Al1 As2 Ga2 P1 (P3m1), +0.75% biaxial strain in the (0001) plane; PBEsol; V/N: 22.1 Å3/atom
Au2 Ga2 Mg1 Sr1 (P-3m1); HSE06; electronic density of states near the Fermi level (within about 0.2 eV): 0.275 states/eV per atom
CoFe8 (I4/mmm); HSE06; electronic density of states near the Fermi level (within about 0.2 eV): 0.877 states/eV per atom
pyrite-type PtN2; MS-PBEl; V/N: 9.3 Å3/atom
Al2 Ca3 Se6 (R3); LDA; calculated band gap E_g: 1.58 eV
β-ZrSi, +3% biaxial strain in the (010) plane, other dimensions held; PBEsol; electronic density of states near the Fermi level (within about 0.2 eV): 0.320 states/eV per atom; E_strain: 33.37 meV/atom; direction-averaged in-plane stress σ_ip (positive for tension): 9.569 GPa
Ga5 Rh4 Ru1 (P4/mmm); LDA; ΔH_f: -0.65 eV atom⁻¹
Ge1 Si3 Sn6 (R3m), at 4.5 GPa; HSE06; calculated band gap E_g: 0.31 eV
Al2 Pt4 Sc1 Ti1 (P4/mmm), on the lattice of ScTiNi4Al2; WC; electronic density of states near the Fermi level (within about 0.2 eV): 0.570 states/eV per atom
Hf2ZrSeS5 (Cm); vdW-DF2; hole effective mass (harmonic mean over directions): 0.921 m₀
Ge1 Mg2 O4 (Cmc21); PBEsol; lowest Γ-point phonon frequency excluding acoustic modes (imaginary reported as negative): 65.78 cm^-1; mean electronic dielectric constant ε_∞: 3.708; polarization-averaged long-wavelength refractive index: 1.926; vs experiment: Ge1 Mg2 O4 (Fd-3m): refractive index 1.769 (powder, at 589 nm, grain immersion in white light)
chalcopyrite ZnSnN2 (I-42d), -0.5% biaxial strain in the (001) plane; HSE06; strain along the (001) plane normal: 0.575 %